compound  space group  case  method  remark  result  expt.
alpha-CsPbI₃  -  -  rSCAN  doubtful: it includes the strain energy of another functional's geometry  energy of formation -1.27 eV/atom  CsPbI3 (Pnma): formation enthalpy -538.9 kJ/mol (solution calorimetry in DMSO)
MgTe  Fm3̄m, cubic  +1.5% biaxial (001) strain at constant perpendicular cell length  GGA-PBE  -  theoretical smallest direct gap 2.106 eV  unstrained MgTe (zincblende, F-43m): band gap 3.4 eV (direct, low temperature)
ordered CdSe₀.₅Te₀.₅  Pmn2₁, orthorhombic  shear strain of +4.5% between the [001] and [100] directions  GLLB-SC  -  theoretical band gap 0.95 eV  -
ordered MgSe₀.₄Te₀.₆  Cm, monoclinic  -  MACE-MPA-0+D3(BJ) (machine-learned potential)  -  volume 29.9 Å³/atom  -
ScRu  Pm3̄m, cubic  constrained to the ScPt lattice  CHGNet 0.3.0 (machine-learned potential)  -  shear modulus (Hill average) 15.73 GPa; Young's modulus (Hill average) 44.89 GPa; elastic constant C11 129.4 GPa; elastic constant C12 89.02 GPa; elastic constant C44 13.30 GPa; Poisson's ratio (Hill average) 0.427  unstrained ScRu (B2, Pm-3m): Young's modulus 155 GPa
ordered Ga₁.₅Al₀.₅O₃  Cm, monoclinic  +0.8% [010] uniaxial strain  GGA-PBE  -  lattice constant a 12.26 Å; lattice constant b 3.064 Å; lattice constant c 5.840 Å; density 5.183 g/cm³; mean distance to the nearest neighbour 1.878 Å; shortest distance from O to its first shell of neighbours 1.855 Å  -
CdZnSeS  Pmm2  -3% biaxial strain in the (001) plane  GGA-PBE  without LO-TO splitting  top optical phonon 269 cm-1  -
Al₃NAs₂  I4̄m2, tetragonal  -  GGA-PBEsol  -  density 3.829 g/cm³; mean distance to the nearest neighbour 2.213 Å; lattice constant a 3.741 Å; lattice constant c 15.17 Å; mean distance from the N site to its 4 nearest neighbours 2.030 Å  -